DFT (LDA) predicts that InBiO4 [P2/c] (+1.5% biaxial strain in the (001) plane) has a volume of 13.1 Å³/atom.
DFT-PBEsol gives Li2HfZn3 [P4/mmm] a volume of 15.1 Å³/atom.
DFT (r2SCAN) gives Li2HgSiSSe3 [Cm, monoclinic] a volume of 23.1 Å³/atom.
hybrid DFT (HSE06) gives W3ZnCd2Al6 [Fmmm, orthorhombic] a volume of 15.7 Å³/atom.
DFT (LDA) predicts that SrCaAuP [F-43m, cubic] has a volume of 22.9 Å³/atom.
SG4 gives TiIrCoGe [I-4m2, tetragonal] ([001] axis strained uniaxially by -1%) a volume of 13.1 Å³/atom.
OFR2 predicts that BaCu2GeSe4 [I222, orthorhombic] ((001) in-plane biaxial strain of +1.5%) has a volume of 25.4 Å³/atom.
optB88-vdW gives YLu2F3Br6 [C2/m, monoclinic] a volume of 27.6 Å³/atom.
PET-OMAD-S (machine-learned potential) predicts that Al2NP [P-4m2, tetragonal] ([100] axis strained uniaxially by -2.4%) has a volume of 14.6 Å³/atom.
MACE-MPA-0 (machine-learned potential) gives Ti2TaCu3 [P2/m, monoclinic] a volume of 14.6 Å³/atom.
PET-MAD-S 1.6 (machine-learned potential) gives Ta2ZrTiN4 [Cmmm, orthorhombic] a volume of 10.7 Å³/atom.
DFT (r2SCAN) predicts that silver iron disulfide (AgFeS2) [I-4, tetragonal] has a volume of 20.8 Å³/atom. Experiment gives AgFeS2 (I-42d) a volume of 20.62 Å³/atom (diffraction).
rev-vdW-DF2 predicts that LaNiAs [I41md, tetragonal] has a volume of 20.4 Å³/atom.
DFT (r2SCAN) gives Fr2Rb2Ag4TeSe3 [Cm] a volume of 33.0 Å³/atom.
DFT-PBEsol gives BaAg2Te2 [P-3m1, trigonal] a volume of 29.7 Å³/atom.
PBE0 gives GaAlB2P4 [Pm, monoclinic] a volume of 15.8 Å³/atom.